Crystal, Symmetry, System, expt., Theory, Remark, Magnetic moment [Bohr magnetons per atom]
MnFe2Co8Ni(010) surface, Cmm2, film 5.2 angstroms in thickness, -, r²SCAN, -, 2.1
Ca3FeN3(110) surface, Cmcm, film 12.8 angstroms in thickness, -, HSE06, -, 0.4
CoNi2Zn(100) surface, I4/mmm, film 5.3 angstroms in thickness, -, r²SCAN, -, 0.8
Fe2P, Pnma, -, "Fe2P (P-62m): net moment 0.98 μB/atom (by magnetisation measurements, on a single crystal)", r²SCAN, doubtful: it relaxed to a cell whose proportions differ from the given one's by over 8%, 1.0
Hf2MnRh(110) surface, Fm-3m, film 4.5 angstroms in thickness, -, PBEsol+SOC, -, 0.4
Ba2UMnS4O2, I4/mmm, -, -, GGA-PBEsol, -, 0.5
MnBeTe2, Cm, -, -, SCAN+rVV10, not the ground state, 1.2
Co2NiCu, R3m, -, -, HSE12s, -, 1.2
TiCrIrZn(110) surface, F-43m, film 10.7 angstroms in thickness, -, r²SCAN, doubtful, 0.8
CoPd2Ni4, R3m, -, -, r²SCAN, -, 0.8
CoNiCu3, R3m, "(11-20) surface, 6.2 Å film", -, SOGGA, -, 0.4
CoAu2AgIn(11-20) surface, P3m1, film 6.5 angstroms in thickness, -, r²SCAN, -, 0.4
Mn3CoSe4, P-43m, -, -, GGA-PBEsol, not the ground state; doubtful, 1.5
Ba4Ca2FeRuSe12, C2/m, -, -, HSE06, -, 0.2
MoMnIrSi(110) surface, F-43m, film 6.3 angstroms in thickness, -, TM, doubtful, 0.6
Hf2VSnS8, P2/m, -, -, r2SCAN+D3(BJ), -, 0.1
ScCrO3, Pnma, -, -, GGA-PBEsol, not the ground state, 0.6
Ti2CrIr, Fm-3m, -, -, r2SCAN+rVV10, -, 0.2
FePt2Ni(100) surface, I-4m2, film 5.6 angstroms in thickness, -, LDA, -, 1.1
CrRh2Te4(001) surface, C2/m, film 17.8 angstroms in thickness, -, HISS, -, 0.5
perovskite MnTiO3, -, -, -, SOGGA, not the ground state, 1.0
Cr2Co2Ni3Pt, Fmmm, -, -, r²SCAN, -, 1.1
FeBi2F8, C2/m, -, -, HLE16, -, 0.4
Co3Pt2Ni4, -, "(100) film, about 11 Å thick (on the ordered crystal's own axes), with Cu for the outermost Ni", -, GGA-PBEsol, -, 0.9
Fe5O8(110) surface, C2/m, film 4.8 angstroms in thickness, -, HISS, -, 1.7
FeCo2(110) surface, C2/m, film 6.8 angstroms in thickness, -, GGA-PBEsol, -, 2.0
FePdNi4(110) surface, C2/m, film 12.8 angstroms in thickness, -, OFR2, -, 1.0
Ni3Pt5Pd6Al2, C2, -, -, r²SCAN, doubtful, 0.3
V2Au3(110) surface, P4/nmm, film 7.0 angstroms in thickness, -, GGA-PBEsol, "not the ground state; doubtful: the cells may be in different spin or electronic states, so their differences needn't come from the stated change", 0.5
PbMn2I6, C2/m, -, -, MS0, -, 1.1
CoSeBr, Pmmn, "2D sheet, thickness 1 layer", -, r2SCAN+rVV10, -, 0.0
Ca2CoNiO2, I-42m, -, -, GGA-PBEsol, -, 0.2